First-principles data

* ZnLa2P2Te in P-6m2, +1.5% biaxial strain in the (0001) plane: PBE cell volume per atom 34.2 Å³/atom
* W3MoO12 in Pmm2, +1.5% biaxial strain in the (100) plane: PBEsol E_strained − E_unstrained 4.149 meV per atom, ⟨σ∥⟩ (tension positive) 3.346 GPa
* cerium hexaboride (CeB6) in Pm-3m: PET-OMat-S (machine-learned potential) minimum optical phonon frequency ω_min at the Γ point (imaginary modes negative) 142.6 cm-1
* La6Rh4Co13 in Im-3m: PBE cell volume per atom 16.9 Å³/atom
* LiBi in P4/mmm: r2SCAN ΘD (elastic) 159.4 K; vs measured: Debye temperature = 133 K (calorimetric, T^3 term of low-temperature heat capacity in 1 kOe)
* In4V2O7 in P-3m1: PET-MAD-S 1.6 (machine-learned potential) minimum optical phonon frequency ω_min at the Γ point (imaginary modes negative) 24.24 cm-1
* ordered BaHf0.5Zr0.25Ti0.25O3 in I4mm, -1.5% uniaxial strain along [100], other dimensions held: PBE (remark: doubtful) hole effective mass mh* harmonically averaged over directions 1.236 m_e
* Ge2Bi2SeTe4 in Cm: LDA cell volume per atom 30.2 Å³/atom